Within PBEsol, Ti₂WMn₃ [P4/mmm, tetragonal] (remark: without LO-TO splitting) is found to have a highest zone-center phonon frequency of 332 cm⁻¹.

MgHg3S2TeSe [Pm] was studied in PET-OMat-S (machine-learned potential) (remark: without LO-TO splitting), where its highest zone-center phonon frequency equals 305 cm⁻¹.

C10H4F3NO2S [P21/c] (at 8 GPa) was studied in r2SCAN+D3(BJ) (remark: without LO-TO splitting), where its highest zone-center phonon frequency equals 3376 cm⁻¹.

Within MACE-MPA-0 (machine-learned potential), PbTiGeO₅ [C2/c, monoclinic] (remark: without LO-TO splitting) is found to have a highest zone-center phonon frequency of 786 cm⁻¹.

Within PET-OMAD-S (machine-learned potential), Cd₂Hg₂SSe₃ [P3m1, trigonal] (remark: without LO-TO splitting) is found to have a highest zone-center phonon frequency of 251 cm⁻¹.

V₅CuCo₄ [P4/mmm, tetragonal] was studied in PBEsol (remark: without LO-TO splitting), where its highest zone-center phonon frequency equals 302 cm⁻¹.

AuIn3As2S2 [P-4m2] was studied in vdW-DF-C09 (remark: without LO-TO splitting), where its highest zone-center phonon frequency equals 281 cm⁻¹.

Al₅NAs₂Sb₂ [R3m, rhombohedral] was studied in MACE-MPA-0 (machine-learned potential) (remark: without LO-TO splitting), where its highest zone-center phonon frequency equals 648 cm⁻¹.

ScAuTe₂ [R-3m, rhombohedral] was studied in PBEsol (remark: without LO-TO splitting), where its highest zone-center phonon frequency equals 194 cm⁻¹.

Fe₅Ru₄Si₃ [Imm2, orthorhombic] was studied in SevenNet-0 (machine-learned potential) (remark: without LO-TO splitting), where its highest zone-center phonon frequency equals 355 cm⁻¹.

C₂H₆Zn [P2₁/c, monoclinic] was studied in r2SCAN+D3(BJ) (remark: without LO-TO splitting), where its highest zone-center phonon frequency equals 3108 cm⁻¹.

Cd₂Si [Fm-3m, cubic] was studied in PBEsol (remark: without LO-TO splitting), where its highest zone-center phonon frequency equals 194 cm⁻¹.

Ca₂ScO₃F [P4/nmm, tetragonal] was studied in PBEsol (remark: without LO-TO splitting), where its highest zone-center phonon frequency equals 698 cm⁻¹.

Cu2SnTe3 [Cmc21] was studied in PET-MAD-S 1.6 (machine-learned potential) (remark: without LO-TO splitting), where its highest zone-center phonon frequency equals 182 cm⁻¹.

InAlCl₆ [C2, monoclinic] was studied in PET-MAD-S 1.6+D3(BJ) (machine-learned potential) (remark: without LO-TO splitting), where its highest zone-center phonon frequency equals 374 cm⁻¹.

calcium thioaluminate [I422, tetragonal] (-0.8% [100] uniaxial strain) was studied in PBEsol (remark: without LO-TO splitting), where its highest zone-center phonon frequency equals 508 cm⁻¹.

Within PBEsol, wurtzite lithium bromide [P6₃mc, hexagonal] (under an applied pressure of 4.5 GPa) (remark: without LO-TO splitting) is found to have a highest zone-center phonon frequency of 401 cm⁻¹. In experiments on LiBr (Fm-3m), the highest zone-centre phonon is 171 cm⁻¹ (film, 295 K, far-infrared transmission minimum).

Within MACE-MPA-0 (machine-learned potential), TaV₂Cr₄Mo [Pmmm, orthorhombic] (remark: without LO-TO splitting) is found to have a highest zone-center phonon frequency of 281 cm⁻¹.

TaW₃SSe₇ [P3m1, trigonal] was studied in GFN1-xTB (tight binding) (remark: without LO-TO splitting), where its highest zone-center phonon frequency equals 415 cm⁻¹.

Within PBEsol, B2 MoW [Pm-3m, cubic] (remark: without LO-TO splitting) is found to have a highest zone-center phonon frequency of 188 cm⁻¹.

Within r2SCAN, Ca₃Ag₃AsP₂ [P-6, hexagonal] (remark: without LO-TO splitting) is found to have a highest zone-center phonon frequency of 254 cm⁻¹.

Sc₂Ir₃Pb₂ [R3m, rhombohedral] was studied in MACE-MPA-0 (machine-learned potential) (remark: without LO-TO splitting), where its highest zone-center phonon frequency equals 216 cm⁻¹.

Within SevenNet-l3i5 (machine-learned potential), ScPd₆Sb [P4/mmm, tetragonal] (remark: without LO-TO splitting) is found to have a highest zone-center phonon frequency of 222 cm⁻¹.

Within MEAM (force field), hcp nickel (-2% equibiaxial strain in (10-10)) (remark: without LO-TO splitting) is found to have a highest zone-center phonon frequency of 336 cm⁻¹.